Formula, Symmetry, Case, Functional, Remark, Result, measured
MoAl, Cmmm, -, rev-vdW-DF2, -, lowest optical phonon frequency at Γ (imaginary shown as negative) 66.66 cm-1, -
ZrSi4C5, No. 160, -, SevenNet-l3i5+D3(BJ) (machine-learned potential), without LO-TO splitting, highest phonon wavenumber at q = 0 (without LO–TO splitting) 874 cm-1, -
In2GaP3, I-4m2, -, DFT-PBEsol, -, formation enthalpy -0.2 eV atom⁻¹, -
GaScYN3, No. 156, on the lattice of YScInN3, DFT-PBEsol, -, hole effective mass (harmonic mean over directions) 0.586 m_e, -
InGa3O6, R3, -1.5% uniaxial strain along [0001], DFT-PBEsol, -, computed E_g (direct) 2.315 eV, "In0.5Ga1.5O3 (alloy, monoclinic beta-Ga2O3 type (dominant), C2/m): band gap = 4.55 eV (film)"
SnTiSr2O6, No. 87, +3% uniaxial strain along [001], DFT-PBE, -, energy relative to the unstrained structure 7.173 meV per atom; uniaxial stress (tension positive) 5.840 GPa, -
SrSnO2, P21/m, -, DFT-HSE06, -, computed E_g (direct) 2.782 eV, -
RuHfN2, No. 187, -, PET-OMat-S (machine-learned potential), -, volume per atom 11 A^3/atom, -
GaIn3Sb4, No. 8, -, MACE-MPA-0 (machine-learned potential), -, volume per atom 34 A^3/atom, -
Cr2Ca2O5, No. 55, -, DFT-r2SCAN, not the ground state, net spin moment 0.7 μ_B/atom, -
cadmium(II) sulfide (CdS), No. 194, +2% biaxial strain in the (11-20) plane, PET-OMat-S (machine-learned potential), -, energy relative to the unstrained structure 5.051 meV per atom; direction-averaged in-plane stress σ_ip (positive for tension) 1.915 GPa, -
Bi2BAlO6, No. 123, -, DFT-PBE, -, hole effective mass (harmonic mean over directions) 1.185 m_e, -
InCuSe, Pma2, -, DFT-r2SCAN, -, electronic density of states near the Fermi level (within about 0.4 eV) 0.247 states/eV per atom, -
SnMoS3Se, No. 6, -, r2SCAN+rVV10, -, volume per atom 22 A^3/atom, -
SiGe, Pmma, -1% biaxial strain in the (001) plane, PET-OMat-S (machine-learned potential), -, volume per atom 22 A^3/atom, -
SnSi2O6, No. 21, at 3 GPa, rigid-ion Morse (force field), -, volume per atom 16 A^3/atom, -
cubic LaAlO3, Pm-3m, "+3% uniaxial strain along [110], other dimensions held", DFT-PBE, -, electron effective mass m* 0.58 m_e, -
tetragonal BiOBr, P4/nmm, +0.75% uniaxial strain along [100], r2SCAN+D3(BJ), -, energy relative to the unstrained structure 0.317 meV per atom; uniaxial stress (tension positive) 0.671 GPa, -
MnRuBa3O7, No. 107, -, PBE+U, -, largest on-site spin moment 3.730 μB, -
Ge3Si, No. 156, -, optB88-vdW, -, formation enthalpy 0.0 eV atom⁻¹, -
HgP2, P21/c, -, DFT-r2SCAN, -, mass density 6.262 g/cm3; average nearest-neighbor distance 2.297 angstrom; lattice parameter a 9.456 angstrom; b-axis lattice constant 7.585 angstrom; length of lattice vector c 7.942 angstrom; lattice angle β of the conventional cell 102.1 °, -
Nb2TaC3, No. 71, -, DFT-PBE, -, electronic density of states near the Fermi level (within about 0.2 eV) 0.340 states/eV per atom, -
C15 ScAl2, Fd-3m, "+4.5% biaxial strain in the (001) plane, other dimensions held", PET-OMat-S (machine-learned potential), without LO-TO splitting, highest phonon wavenumber at q = 0 (without LO–TO splitting) 400 cm-1, -
orthorhombic silicon(IV) sulfide, No. 72, at 2 GPa, revPBE+D3(BJ), -, electron effective mass m* 0.72 m_e, -
HfWNbN3, Imm2, -, SCAN, -, computed energy band gap 0.0 eV, -
Ga3AlP4, Pmm2, +3.38% shear strain between [100] and [010], PBE0@PBE, -, computed E_g (direct) 2.852 eV, -
Co5Rh2Ru2Ta3, No. 25, "+3% biaxial strain in the (001) plane, other dimensions held", DFT-PBE, doubtful, energy relative to the unstrained structure 37.34 meV per atom, -
Heusler AlFe2Cr, -, -, WC, -, computed energy band gap 0.0 eV, -
CuAu-ordered Ga2SbAs, No. 115, +1.6% biaxial strain in the (110) plane, DFT-PBE, without LO-TO splitting, highest phonon wavenumber at q = 0 (without LO–TO splitting) 228 cm-1, -
rhombohedral germanium monoselenide, No. 160, -, DFT-PBE, -, lowest optical phonon frequency at Γ (imaginary shown as negative) 97.37 cm-1, -
PtCoGeSi, No. 6, -, DFT-PBE, -, smallest first-neighbour distance of germanium 2.383 angstrom; maximum distance from Ge to its first-shell neighbors 2.853 angstrom, -
awaruite (FeNi3), -, at 7.5 GPa, DFT-r2SCAN, -, electronic density of states near the Fermi level (within about 0.2 eV) 0.585 states/eV per atom; Fermi velocity averaged over the Fermi surface 3.851 10⁵ m/s; degree of spin polarisation around E_F -57.51 %; largest on-site spin moment 3.130 μB, "Fe0.25Ni0.75 (Pm-3m) at ambient pressure: ordered moment = 3.1 μB (single crystal, for Fe, 300 K, atomically ordered, neutron scattering)"